In the lab, unstrained GaP (zincblende, F-43m) shows a smallest direct gap of 2.78 eV (300 K).
Q: What does WC+SOC give for GaP (R$\bar{3}$m, no. 166) (+1.5% shear, axes [11$\bar{2}$0] and [1$\bar{1}$00])?
A: The calculated min. direct gap is 1.094 eV.

Experiment gives unstrained TeO2 (alpha-TeO2 (paratellurite), P41212) a smallest direct gap of 3.79 eV (powder, diffuse reflectance spectroscopy).
Task: estimate the DSH+SOC result for gamma-TeO$_2$ (-2% axial strain in the [001] direction).
Answer: calculated min. direct gap 5.330 eV and median of the optical transition energies 8.790 eV

Task: estimate the TASK result for PtSCl2 (P-1) (-2.4% biaxial strain in the (100) plane).
Answer: calculated min. direct gap 2.401 eV

Q: What does M06-SX give for Pb$_2$Te$_3$ (C2/c, no. 15)?
A: The calculated min. direct gap is 1.060 eV.

Q: What does GW (G0W0 from r²SCAN) give for Ga3Al3Sb2PAs3 (Cm) (+3% uniaxial strain along [100], other dimensions held)?
A: The calculated min. direct gap is 1.744 eV.

Task: estimate the HSE06 result for Pb$_2$SnS$_3$ (I4/mmm, no. 139).
Answer: calculated min. direct gap 0.336 eV

Q: What does r2SCAN give for Fr$_3$KBr$_4$ (Cmmm, no. 65)?
A: The calculated min. direct gap is 4.405 eV.

Task: estimate the HSE06 result for Ba$_5$SrTi$_4$O$_{14}$ (Amm2, no. 38).
Answer: calculated min. direct gap 3.380 eV

Task: estimate the HSE06 result for La3LuSc2O9 (P3m1) (-3% biaxial strain in the (0001) plane, other dimensions held).
Answer: calculated min. direct gap 4.508 eV, m$_h$* (harmonic average over directions) 8.975 m_0, elastic strain energy 31.88 meV/atom and average in-plane stress (tensile positive) -12.75 GPa

When Sr2SnO4 (Cmce) is measured, the optical gap is 4.6 eV (roughly, at an unstated temperature, by optical absorption).
Q: What does HSE06 give for Ruddlesden-Popper Sr$_2$SnO$_4$ (I4/mmm, no. 139)?
A: The calculated min. direct gap is 4.915 eV.

Q: What does HSE06+D3(BJ) give for C$_{26}$H$_{26}$I$_2$N$_2$S$_3$ (P$\bar{1}$, no. 2)?
A: The calculated min. direct gap is 1.520 eV.

Q: What does HSE06 give for GeTeF$_6$ (R$\bar{3}$, no. 148) (at 10 GPa)?
A: The calculated min. direct gap is 3.519 eV and the m$_h$* (harmonic average over directions) is 0.527 m_0.